Compound & Space group & System & Method & Remark & Result & experimental value \\
\hline
IrNiSi4 & R-3m & +1.6% uniaxial strain along [0001] & r2SCAN & - & volume 14.3 Å³/atom & - \\
Li₂CaPH & Cmcm & - & evGW0@r2SCAN & - & computed band gap 2.60 eV & - \\
KTlI₂ & R3̄m & at 8 GPa & WC & - & computed smallest direct gap 2.822 eV & - \\
BeHg₃S₄ & P4̄3m & at 1 GPa & HSE06 & - & volume 22.2 Å³/atom & - \\
Ti4Ag3AuGa8 & I4/mmm & - & MACE-MPA-0 (machine-learned potential) & without LO-TO splitting & top optical phonon 199 cm-1 & - \\
C₁₄H₁₈Br₂At₂N₂ & P1̄ & - & HSE06 & - & volume 15.3 Å³/atom & - \\
SnCdSeTe & P6₃mc & keeping the SnZnSeTe lattice & r2SCANh & - & computed band gap 0.82 eV & - \\
ordered In₀.₆Ga₀.₄P₀.₆Sb₀.₄ & Imm2 & - & SevenNet-0 (machine-learned potential) & - & shear modulus (Hill average) 18.08 GPa; Young's modulus (Hill average) 48.07 GPa; Poisson's ratio (Hill average) 0.330; Vickers hardness (empirical estimate) 2.730 GPa; longitudinal speed of sound in a polycrystal 3.790 km/s; transverse speed of sound in a polycrystal 1.911 km/s & - \\
HfTi3V8N4 & I4mm & - & r2SCAN & - & volume 12.0 Å³/atom & - \\
Ba₃Mn₂FeO₉ & P3m1 & (0001) biaxial strain, ε = -0.75% & r2SCAN & - & net moment 0.27 μB/atom & - \\
WSe2 & Pmn21 & at 8 GPa & rev-vdW-DF2 & - & density of states within about 0.4 eV of the Fermi level 0.282 states/eV per atom; enthalpy relative to the P-6m2 structure 10.42 meV/atom & - \\
ordered HfZrMo₀.₇₅W₀.₂₅Ir & P4̄3m & (001) biaxial strain, ε = +1.5% & r2SCAN+SOC & - & volume 18.0 Å³/atom & - \\
Ga₂InPAs₂ & P3m1 & (0001) biaxial strain, ε = -3% & PET-OMAD-S (machine-learned potential) & - & volume 22.6 Å³/atom & - \\
Sr₄Zr₃O₁₀ & I4/mmm & +2% uniaxial deformation along [110], cell otherwise fixed & HSE06 & - & computed band gap 4.67 eV & - \\
CaZnO₂ & Pmmn & (001) biaxial strain, ε = +2.4% & PBEsol & - & volume 12.0 Å³/atom & - \\
Cs₂YScO₄ & P3̄m1 & - & LDA & - & hole mass (harmonic mean over directions) 1.174 m_e & - \\
Cu₃NiAl₆ & Amm2 & - & r2SCAN & - & density of states within about 0.2 eV of the Fermi level 0.353 states/eV per atom & - \\
Hg₇Se₅Te₂ & R3m & (0001) biaxial strain, ε = -1.5% & Stillinger-Weber (force field) & - & volume 29.2 Å³/atom & - \\
Pt3AgZn2 & P4/mmm & - & MS2 & - & computed band gap 0.00 eV & - \\
Ti₂GeN & P6₃/mmc & +6.75% shear deformation between [0001] and [11̄00] & SevenNet-l3i5 (machine-learned potential) & - & energy relative to the unstrained cell 11.91 meV/atom; shear stress 4.331 GPa & - \\
MgZn3S3Te & P3m1 & - & PET-MAD-S 1.6+D3(BJ) (machine-learned potential) & - & elastic constant C44 23.06 GPa; Poisson's ratio (Hill average) 0.313; longitudinal speed of sound in a polycrystal 4.906 km/s; transverse speed of sound in a polycrystal 2.560 km/s; elastic Debye temperature 303.6 K & - \\
wurtzite mercury telluride & P6₃mc & - & optB88-vdW & - & shear modulus (Hill average) 10.33 GPa; Young's modulus (Hill average) 28.20 GPa; elastic constant C11 49.08 GPa; elastic constant C12 30.74 GPa; elastic constant C13 23.21 GPa; elastic constant C33 60.36 GPa & HgTe (F-43m): shear modulus 14.6 GPa (290 K, Hill average from single-crystal stiffnesses), Young's modulus 39.4 GPa (290 K, Hill average from single-crystal stiffnesses) \\
PbZrS3 & Pm-3m & - & LDA & - & shear modulus (Hill average) 31.69 GPa; Young's modulus (Hill average) 84.97 GPa; elastic constant C11 166.9 GPa; elastic constant C12 49.93 GPa; elastic constant C44 20.49 GPa & - \\
PuPt₂ & Fd3̄m & - & PBEsol & - & density 19.29 g/cm³; mean distance to the nearest neighbour 2.837 Å; lattice constant a 7.587 Å; mean distance from the Pt site to its 6 nearest neighbours 2.682 Å & a = 7.633 Å (diffraction) \\
C₁₃H₁₀N₄O₅ & C2 & at 1.5 GPa & HSE06+D3(BJ) & - & computed band gap 2.74 eV & - \\
CuBSeS & P4̄ & - & PET-MAD-S 1.6 (machine-learned potential) & - & energy of formation -0.33 eV/atom & - \\
ordered AlP₀.₅Sb₀.₅ & I4̄2d & - & MS1 & doubtful & mean electron mass 0.33 m_e & - \\
LuAu₂ & P6/mmm & uniaxial strain ε = +2.4% along [0001] & HSE06 & without LO-TO splitting & top optical phonon 153 cm-1 & - \\
PdNi₂In & I4̄m2 & - & PBEsol & - & energy of formation -0.18 eV/atom & - \\
HfPt7 & Fm-3m & - & PBEsol & - & volume 15.4 Å³/atom & - \\
alpha-Fe2O3 & R-3c & at 2.5 GPa & HSE12s & doubtful: the result may owe much to the strain of another method's geometry & largest spin moment on one atom 1.033 μB & Fe2O3 (α, corundum, R-3c) at ambient pressure: ordered moment 5 μB (for Fe, approximate, neutron diffraction) \\
C16H6F4N2O2 & P21/c & at 6 GPa & r2SCAN+D3(BJ)-ATM & doubtful & hole mass (harmonic mean over directions) 2.520 m_e & - \\